{"compound": "Fe2PdNi5", "space_group": "Pbam", "system": "+1% biaxial strain in the (001) plane", "method": "PBEsol", "unit-cell edge length a [angstrom]": 5.093, "b-axis lattice constant [angstrom]": 10.17, "lattice parameter c [angstrom]": 3.491, "ρ_calc [g/cc]": 9.396, "average nearest-neighbour interatomic distance [angstrom]": 2.461, "minimum first-shell distance around Fe [angstrom]": 2.436}
{"compound": "NaLi3O4", "space_group": "P1", "system": "Cm order", "method": "PBEsol", "remark": "doubtful: the cells may differ in a second way, such as a distortion that only some of them made, so their differences needn't come from the stated change", "unit-cell edge length a [angstrom]": 3.629, "b-axis lattice constant [angstrom]": 4.345, "lattice parameter c [angstrom]": 6.001, "ρ_calc [g/cc]": 2.196, "average nearest-neighbour interatomic distance [angstrom]": 1.750}
{"compound": "Ta2B", "space_group": "I4/mcm", "system": "+4.5% biaxial strain in the (001) plane", "method": "r2SCAN", "unit-cell edge length a [angstrom]": 6.051, "lattice parameter c [angstrom]": 4.743, "ρ_calc [g/cc]": 14.26, "average nearest-neighbour interatomic distance [angstrom]": 2.489, "minimum first-shell distance around B [angstrom]": 2.372, "longest B bond length in the first coordination shell [angstrom]": 2.548, "lab value": "unstrained Ta2B (C16, I4/mcm): density = 15.18 g/cm³ (X-ray density); unstrained Ta2B (tetragonal, I4/mcm): a = 5.783 Å"}
{"compound": "W2Mo2CrC5", "space_group": "Amm2", "method": "r2SCAN", "unit-cell edge length a [angstrom]": 2.800, "b-axis lattice constant [angstrom]": 2.884, "lattice parameter c [angstrom]": 24.84, "ρ_calc [g/cc]": 11.12, "average nearest-neighbour interatomic distance [angstrom]": 2.160, "minimum first-shell distance around C [angstrom]": 2.097}
{"compound": "Ni3CuAl2", "space_group": "P3m1", "system": "+1.2% biaxial strain in the (11-20) plane", "method": "r2SCAN", "unit-cell edge length a [angstrom]": 2.653, "lattice parameter c [angstrom]": 11.92, "ρ_calc [g/cc]": 6.781, "average nearest-neighbour interatomic distance [angstrom]": 2.464, "minimum first-shell distance around Ni [angstrom]": 2.446, "longest Ni bond length in the first coordination shell [angstrom]": 2.653}
{"compound": "AuCu3", "space_group": "I4/mmm", "method": "r2SCAN", "unit-cell edge length a [angstrom]": 3.742, "lattice parameter c [angstrom]": 7.469, "ρ_calc [g/cc]": 12.31, "average nearest-neighbour interatomic distance [angstrom]": 2.643, "minimum first-shell distance around Cu [angstrom]": 2.643, "longest Cu bond length in the first coordination shell [angstrom]": 2.646}
{"compound": "C6H4Br2O2S", "space_group": "Pc", "system": "+1% biaxial strain in the (001) plane", "method": "r²SCAN+D3(BJ)", "unit-cell edge length a [angstrom]": 4.005, "b-axis lattice constant [angstrom]": 11.24, "lattice parameter c [angstrom]": 9.703, "ρ_calc [g/cc]": 2.421, "average nearest-neighbour interatomic distance [angstrom]": 1.342, "minimum first-shell distance around S [angstrom]": 1.724}
{"compound": "V4O9", "space_group": "Pnma", "system": "+1.5% uniaxial strain along [010]", "method": "r2SCAN", "unit-cell edge length a [angstrom]": 17.38, "b-axis lattice constant [angstrom]": 3.675, "lattice parameter c [angstrom]": 9.419, "ρ_calc [g/cc]": 3.840, "average nearest-neighbour interatomic distance [angstrom]": 1.743, "minimum first-shell distance around O [angstrom]": 1.642, "lab value": "V4O9 (Pnma): a = 17.926, b = 3.631, c = 9.396 Å (diffraction, on the paper's own axes); unstrained V4O9 (orthorhombic, Pnma): density = 3.77 g/cm³ (X-ray density)"}
{"compound": "LiCuAg3Zn4", "space_group": "Imm2", "system": "+1.5% biaxial strain in the (010) plane", "method": "r2SCAN", "unit-cell edge length a [angstrom]": 4.017, "b-axis lattice constant [angstrom]": 8.036, "lattice parameter c [angstrom]": 8.339, "ρ_calc [g/cc]": 8.089, "average nearest-neighbour interatomic distance [angstrom]": 2.611, "minimum first-shell distance around Li [angstrom]": 2.603}
{"compound": "CO2", "space_group": "Pbcn", "method": "r²SCAN+D3(BJ)", "remark": "doubtful", "unit-cell edge length a [angstrom]": 4.792, "b-axis lattice constant [angstrom]": 6.261}
{"compound": "Nb3Mn5Co3Zn", "space_group": "P3m1", "system": "+0.75% uniaxial strain along [0001]", "method": "PBEsol", "unit-cell edge length a [angstrom]": 4.688, "lattice parameter c [angstrom]": 7.735, "ρ_calc [g/cc]": 8.973, "average nearest-neighbour interatomic distance [angstrom]": 2.441, "minimum first-shell distance around Zn [angstrom]": 2.723, "longest Zn bond length in the first coordination shell [angstrom]": 2.860}
{"compound": "Y5ScSb6", "space_group": "C2/m", "system": "-1.5% biaxial strain in the (001) plane", "method": "r2SCAN", "unit-cell edge length a [angstrom]": 7.431, "b-axis lattice constant [angstrom]": 12.87, "lattice parameter c [angstrom]": 7.627, "ρ_calc [g/cc]": 5.875, "average nearest-neighbour interatomic distance [angstrom]": 3.024, "minimum first-shell distance around Sc [angstrom]": 2.992}
{"compound": "C2F6Hg2O6S2", "space_group": "P-1", "system": "at 6 GPa", "method": "r²SCAN+D3(BJ)", "unit-cell edge length a [angstrom]": 4.693, "b-axis lattice constant [angstrom]": 5.188, "lattice parameter c [angstrom]": 8.888, "ρ_calc [g/cc]": 5.441, "average nearest-neighbour interatomic distance [angstrom]": 1.478, "minimum first-shell distance around F [angstrom]": 1.320}
{"compound": "Ga3N2P", "space_group": "Cmc21", "method": "HSE06", "unit-cell edge length a [angstrom]": 10.23, "b-axis lattice constant [angstrom]": 5.872, "lattice parameter c [angstrom]": 5.535, "ρ_calc [g/cc]": 5.355, "average nearest-neighbour interatomic distance [angstrom]": 2.031}
{"compound": "Ga2Al2N3P", "space_group": "R3m", "system": "-1% biaxial strain in the (0001) plane", "method": "r2SCAN", "unit-cell edge length a [angstrom]": 3.249, "lattice parameter c [angstrom]": 33.18, "ρ_calc [g/cc]": 4.376, "average nearest-neighbour interatomic distance [angstrom]": 1.973, "minimum first-shell distance around N [angstrom]": 1.891, "longest N bond length in the first coordination shell [angstrom]": 1.981}
{"compound": "MnN2Se2", "space_group": "C2/m", "system": "spins parallel", "method": "rev-vdW-DF2", "unit-cell edge length a [angstrom]": 5.936, "b-axis lattice constant [angstrom]": 3.422, "lattice parameter c [angstrom]": 10.06, "ρ_calc [g/cc]": 3.925, "average nearest-neighbour interatomic distance [angstrom]": 1.918}
{"compound": "Sr2ScAuO6", "space_group": "Fm-3m", "system": "at 9 GPa", "method": "HSE06", "unit-cell edge length a [angstrom]": 7.888, "ρ_calc [g/cc]": 6.944, "average nearest-neighbour interatomic distance [angstrom]": 2.112, "minimum first-shell distance around Sr [angstrom]": 2.789, "longest Sr bond length in the first coordination shell [angstrom]": 2.789, "volumetric change [%]": -4.910}
{"compound": "ordered Hf0.5Zr0.5Pd6In", "space_group": "I4/mmm", "method": "r2SCAN", "unit-cell edge length a [angstrom]": 5.654, "lattice parameter c [angstrom]": 15.96, "ρ_calc [g/cc]": 11.56, "average nearest-neighbour interatomic distance [angstrom]": 2.806}
{"compound": "NbWMoSe6", "space_group": "Cm", "system": "at 3 GPa", "method": "r²SCAN+D3(BJ)", "unit-cell edge length a [angstrom]": 12.44, "b-axis lattice constant [angstrom]": 3.332, "lattice parameter c [angstrom]": 9.864, "ρ_calc [g/cc]": 7.926, "average nearest-neighbour interatomic distance [angstrom]": 2.522, "minimum first-shell distance around Mo [angstrom]": 2.516}
{"compound": "V7Cr6", "space_group": "R-3m", "method": "r2SCAN", "unit-cell edge length a [angstrom]": 4.692, "lattice parameter c [angstrom]": 25.88, "ρ_calc [g/cc]": 6.750, "average nearest-neighbour interatomic distance [angstrom]": 2.424, "minimum first-shell distance around V [angstrom]": 2.298, "longest V bond length in the first coordination shell [angstrom]": 2.959}
{"compound": "MnB4", "space_group": "Immm", "system": "+1.2% biaxial strain in the (100) plane", "method": "PBEsol", "unit-cell edge length a [angstrom]": 2.917, "b-axis lattice constant [angstrom]": 4.644, "lattice parameter c [angstrom]": 5.411, "ρ_calc [g/cc]": 4.448, "average nearest-neighbour interatomic distance [angstrom]": 1.792, "minimum first-shell distance around B [angstrom]": 1.723, "lab value": "unstrained MnB4 (monoclinic): density = 4.45 g/cm³ (theoretical density)"}
{"compound": "BaLa2ZnS5", "space_group": "I4/mcm", "method": "r2SCAN", "unit-cell edge length a [angstrom]": 8.001, "lattice parameter c [angstrom]": 13.67, "ρ_calc [g/cc]": 4.863, "average nearest-neighbour interatomic distance [angstrom]": 2.615, "lab value": "a = 7.982, c = 13.671 Å (diffraction)"}
{"compound": "Sr2HgAsSb", "space_group": "Cmc21", "system": "+0.5% biaxial strain in the (001) plane", "method": "HSE06", "unit-cell edge length a [angstrom]": 4.631, "b-axis lattice constant [angstrom]": 17.08, "lattice parameter c [angstrom]": 7.964, "ρ_calc [g/cc]": 6.038, "average nearest-neighbour interatomic distance [angstrom]": 2.942, "minimum first-shell distance around Hg [angstrom]": 2.766}
{"compound": "Bi2Ge3O9", "space_group": "P63/m", "system": "+1% biaxial strain in the (0001) plane", "method": "r2SCAN", "unit-cell edge length a [angstrom]": 7.063, "lattice parameter c [angstrom]": 9.835, "ρ_calc [g/cc]": 6.095, "average nearest-neighbour interatomic distance [angstrom]": 1.802, "minimum first-shell distance around Ge [angstrom]": 1.739, "longest Ge bond length in the first coordination shell [angstrom]": 1.781, "lab value": "unstrained Bi2Ge3O9 (P63/m): a = 7.006, c = 9.786 Å (diffraction)"}